When ScGaSb2 in P3m1 is calculated with PET-OMAD-S+D3(BJ) (machine-learned potential), the formation energy is -0.15 eV/atom.

We ran PBE+U on Cu2MnF8 in P21/c and found that its formation energy is -2.09 eV/atom.

We ran PBE+D3(BJ) on WS3 (tungsten trisulfide) in P-421m and found that its formation energy is -0.24 eV/atom.

We ran optB88-vdW on MgGePb2N4 in Ama2 and found that its formation energy is 0.11 eV/atom.

When Cd6S2SeTe3 in Cm is calculated with SevenNet-0 (machine-learned potential), the formation energy is -0.54 eV/atom.

When YGa4AlN6 in Cm is calculated with PBE, the formation energy is -0.72 eV/atom.

We ran PBE+D3(BJ) on InGa3Se2S2 in P3m1 and found that its formation energy is -0.61 eV/atom.

We ran LDA on ZrTe2 in Pa-3 and found that its formation energy is -0.60 eV/atom. When ZrTe2 (P-3m1) is measured, the formation enthalpy is -294.1 kJ/mol (powder, 298.15 K, fluorine combustion calorimetry).

When TaSi3C4 in P3m1 is calculated with PBEsol (remark: doubtful: it includes the strain energy of another functional's geometry), the formation energy is -0.12 eV/atom.

When ordered Ga0.2Al0.8P in R3m is calculated with LDA, the formation energy is -0.60 eV/atom.

We ran MACE-MPA-0 (machine-learned potential) on ordered Sn0.5Ge0.25Si0.25 in R3m and found that its formation energy is 0.14 eV/atom.

We ran PBE on ordered Ba0.5Sr0.5ZrO3 in P4/mmm (remark: doubtful: it includes the strain energy of another functional's geometry) and found that its formation energy is -3.24 eV/atom.

We ran LDA on WNbCN in Pm and found that its formation energy is -0.51 eV/atom.

When InSb (indium antimonide) in Cmcm is calculated with r2SCAN, the formation energy is -0.06 eV/atom. Experiment gives InSb (F-43m) a formation enthalpy of -30.5 kJ/mol (298.15 K).

We ran PBE on Pr2CoGa8 in P4/mmm and found that its formation energy is -0.46 eV/atom.

When MnPS3 (manganese phosphorus trisulfide) in C2/m is calculated with rev-vdW-DF2, the formation energy is -0.43 eV/atom.

When ScNiAs in F-43m is calculated with MACE-MPA-0 (machine-learned potential), the formation energy is -0.98 eV/atom.

When NaLaHf2O6 in P4/mmm is calculated with MACE-MPA-0 (machine-learned potential), the formation energy is -3.42 eV/atom.

When ZrSi (zirconium monosilicide) in Fm-3m is calculated with PBE, the formation energy is -0.70 eV/atom. As measured, ZrSi (phase not stated) has a formation enthalpy of -35 kcal/mol (298 K).

We ran SevenNet-0 (machine-learned potential) on ordered Ta0.5Nb0.5N in P-3m1 and found that its formation energy is -0.94 eV/atom.

When HfTi3C3N in R3m is calculated with PET-OMat-S (machine-learned potential), the formation energy is -1.14 eV/atom.

When CaLiO2 in P4/mmm is calculated with PBE+D4, the formation energy is -2.02 eV/atom.

We ran MACE-MPA-0 (machine-learned potential) on AsTaSe4 in Cmmm and found that its formation energy is -0.29 eV/atom.

We ran LDA on W3MoS4Te4 in Pm and found that its formation energy is -0.44 eV/atom.